First-principles data

PET-MAD-S 1.6 (machine-learned potential) predicts that Mg2Be2ZnTe5 (R3m) has a lowest zone-centre optic mode frequency (negative when imaginary) of -59.06 cm^-1.
PET-OMat-S (machine-learned potential) predicts that NpIr$_2$Si$_2$ (P4/nmm) (+0.75% uniaxial deformation along [001]) (remark: not the ground state; without LO-TO splitting) has a highest-frequency Γ mode without LO–TO splitting of 431 cm^-1.
HSE12 gives La$_2$NiP (Pnma) a mean atomic volume of 23.6 Å^3/atom.
SOGGA predicts that L12 VCo$_3$ ((111) in-plane biaxial strain of +3%) has a mean atomic volume of 10.8 Å^3/atom. Measurements on unstrained VCo3 (P6/mmm) find a volume of 11.21 Å³/atom (diffraction).
PET-OMat-S (machine-learned potential) predicts that MoReIrGe (F$\bar{4}$3m) (in the MoMnIrGe lattice) has a Voigt–Reuss–Hill shear modulus of 25.76 GPa, a Hill-averaged Young's modulus of 75.35 GPa, an elastic modulus C$_{11}$ of 345.1 GPa, an elastic modulus C$_{12}$ of 330.9 GPa, an elastic modulus C$_{44}$ of 56.23 GPa and a ν (Hill average) of 0.463.
PET-MAD-S 1.6 (machine-learned potential) predicts that Y$_5$Cu$_4$Ga (P4/mmm) has an E$_f$ of -0.32 eV per atom.
LC-ωPBE gives PbO (P6$_3$mc) a calculated E$_g$^dir of 6.693 eV. Experiment gives PbO (P4/nmm) a smallest direct gap of 2.84 eV (300 K, optical absorption).
PET-OMat-S (machine-learned potential) gives Cd$_4$HgZnTe$_6$ (P3m1) (+3% uniaxial deformation along [0001]) an E(ε) − E(0) of 5.431 meV atom⁻¹ and a uniaxial stress (+ tensile, − compressive) of 1.634 GPa.
GLLB-SC predicts that GeCl$_3$ (R$\bar{3}$) (at 3 GPa) has a calculated E$_g$ of 5.50 eV.
DFT-HSE06 gives LuNdO2 (R-3m) a largest single-site spin moment (m$_{max}$) of 3.039 Bohr magnetons.
DD-RSH-CAM predicts that PdO$_2$F$_2$ (P$\bar{1}$) has a calculated E$_g$^dir of 3.306 eV.
rev-vdW-DF2 predicts that PdGa$_2$F$_8$ (C2/m) (remark: doubtful) has a lattice constant b of 5.278 angstrom and a lattice constant c of 4.855 angstrom.
DFT-r2SCAN gives Nb2SeS (Fmm2) a density of 7.369 g/cm^3, a mean nearest-neighbour distance of 2.560 angstrom, an a-axis length of 6.738 angstrom, a lattice constant b of 6.793 angstrom and a lattice constant c of 23.39 angstrom.
DFT-r2SCAN gives Cs$_2$H$_2$SSe (P$\bar{1}$) a 50th-percentile optical transition energy of 8.256 eV.
DFT (LDA) predicts that W$_2$VTaS$_8$ (Imm2) has a magnetization M of 0.00 Bohr magnetons per atom.
B3LYP gives Sr$_2$OTe (P4/nmm) (at 4 GPa) an absorption edge at α = 10 μm⁻¹ of 4.340 eV, a reflectance (589 nm) of 14.26 %, an index of refraction n for 589 nm light of 2.214, a 589 nm extinction coefficient of 0.000, an index of refraction n for 193 nm light of 2.414 and a 193 nm extinction coefficient of 1.345.
DFT-PBEsol gives PuSe$_2$ (P4/nmm) ((001) in-plane biaxial strain of +0.5%) an electronic density of states near the Fermi level (within about 0.2 eV) of 2.113 states/eV per atom, a degree of spin polarisation around E$_F$ of 92.91 %, a largest single-site spin moment (m$_{max}$) of 4.780 Bohr magnetons, an E(ε) − E(0) of 0.636 meV atom⁻¹ and a mean in-plane stress σ$_∥$ (positive = tensile) of 0.898 GPa.
DFT-PBEsol gives Cu$_2$SnSeTe$_2$ (Cmc2$_1$) a mean atomic volume of 26.3 Å^3/atom.
MS-PBEl gives WNi$_3$AlGa (P4mm) a mean atomic volume of 12.2 Å^3/atom.
DFT-HSE06 predicts that K$_4$WO$_5$ (I4) has a calculated E$_g$ of 4.76 eV.
PBEsol+DMFT predicts that Ba$_2$WTiO$_6$ (Fm$\bar{3}$m) has a largest screened d-shell local moment in the paramagnetic phase of 0.115 Bohr magnetons, a largest unscreened (instantaneous) d-shell local moment of 1.308 Bohr magnetons and a mass enhancement factor of 1.097.
r²SCAN+D3(BJ) gives ordered Sn$_{0.5}$Ge$_{0.5}$Bi$_2$Te$_4$ (Cm) (+1.5% uniaxial deformation along [010]) an a-axis length of 28.33 angstrom, a lattice constant b of 4.426 angstrom, a lattice constant c of 7.526 angstrom, a density of 7.230 g/cm^3, a mean nearest-neighbour distance of 3.023 angstrom and a d$_{min}$(Bi–first shell) of 3.044 angstrom.
DFT (LDA) gives CrB-type ZrSi an electronic density of states near the Fermi level (within about 0.2 eV) of 0.280 states/eV per atom and an average band velocity magnitude at E$_F$ of 4.775 10⁵ m/s.
DFT-r2SCAN predicts that TiBi (Pm$\bar{3}$m) has an E$_f$ of 0.05 eV per atom.
HSE06+D3(BJ) gives Ti2Pt3S4Se6 (P3m1) (at 4 GPa) an electronic density of states near the Fermi level (within about 0.4 eV) of 0.190 states/eV per atom.
DFT-r2SCAN gives ordered ScSi$_{0.25}$Ge$_{0.75}$ (Cm) an electronic density of states near the Fermi level (within about 0.2 eV) of 0.468 states/eV per atom, a Voigt–Reuss–Hill shear modulus of 67.66 GPa, a Hill-averaged Young's modulus of 165.5 GPa, a ν (Hill average) of 0.223, a longitudinal acoustic velocity (polycrystalline average) of 6.355 km s⁻¹ and an isotropic aggregate V$_S$ of 3.794 km s⁻¹.
r²SCAN+SOC gives SrPdSb (P63/mmc) an electronic density of states near the Fermi level (within about 0.2 eV) of 0.830 states/eV per atom.
DFT-r2SCAN predicts that In$_3$Ga$_3$PSb$_5$ (Pmm2) ((001) in-plane biaxial strain of -3.6%) has a d$_{max}$ from Sb to its first coordination shell of 3.869 angstrom and a lattice strain perpendicular to the (001) planes of 7.459 %.
r²SCAN+D3(BJ) predicts that C$_{10}$H$_{16}$N$_2$O$_2$ (P$\bar{1}$) (at 1.5 GPa) (remark: without LO-TO splitting) has a highest-frequency Γ mode without LO–TO splitting of 3459 cm^-1.
DFT-PBEsol gives Ti2Co4CuRh (P4/mmm) (at 2.5 GPa) an a-axis length of 3.627 angstrom, a lattice constant c of 14.02 angstrom, a density of 8.963 g/cm^3, a mean nearest-neighbour distance of 2.502 angstrom, a d$_{min}$(Cu–first shell) of 2.478 angstrom and a d$_{max}$ from Cu to its first coordination shell of 2.565 angstrom.
r²SCAN+D3(BJ)-ATM gives NbPd$_5$Si (P4/mmm) an E$_f$ of -0.51 eV per atom.
DFT-r2SCAN predicts that K2BaMnV2O8 (P-3m1) (-2% biaxial strain in the (11-20) plane) has an electron effective mass of 1.88 m₀.